DFT results

Calculations on AlBN2 in R3m with TASK yield a calculated smallest direct gap of 5.280 eV. Calculations on YZnAsO in P4/nmm (on the lattice of LaZnAsO) with vdW-DF-C09 yield a calculated smallest direct gap of 1.136 eV. As measured, unstrained YZnAsO (P4/nmm) has a band gap of 1.9 eV (optical). Calculations on InS in R3m (-3.6% isotropic strain within the (0001) plane) with HSE06+D3(BJ) yield a calculated smallest direct gap of 2.392 eV. When unstrained InS (β, orthorhombic) is measured, the smallest direct gap is 2.58 eV. Calculations on C4N6 in Cmce (at 6 GPa) with vdW-DF3-opt1 yield a calculated smallest direct gap of 0.941 eV. With DD-RSH-CAM, we obtain for CdCl2 in P-3m1 a calculated smallest direct gap of 6.420 eV. Experiment gives CdCl2 (R-3m) a band gap of 6.4 eV (single crystal, near-normal-incidence reflectance). With ωB97X, we obtain for Hg2MgSe3 in P63mc (using the MgCd2Se3 cell parameters) a calculated smallest direct gap of 4.794 eV. Calculations on CdMg3S2Te2 in Pm (-0.75% biaxial strain in the (001) plane) with HISS yield a calculated smallest direct gap of 2.191 eV. With DD-PBE0, we obtain for InAsO3 in R3m a calculated smallest direct gap of 5.823 eV. With DD-PBE0, we obtain for YBiO2I2 in P4mm (+2% biaxial strain in the (001) plane) a calculated smallest direct gap of 3.117 eV. Calculations on GaB2P2Sb in P3m1 (P = 10 GPa) with r²SCANh yield a calculated smallest direct gap of 1.352 eV. Calculations on ordered BaTe0.25Se0.75 in R-3m with B3PW91 yield a calculated smallest direct gap of 3.213 eV. With HSE06 hybrid DFT, we obtain for VCoGe in F-43m a calculated smallest direct gap of 2.213 eV, a hole effective mass m_h* harmonically averaged over directions of 1.248 m0, a Hill-averaged shear modulus G_H of 101.9 GPa, a Hill Young's modulus E_H of 262.4 GPa, an elastic constant C11 of 340.4 GPa and an elastic constant C12 of 139.5 GPa.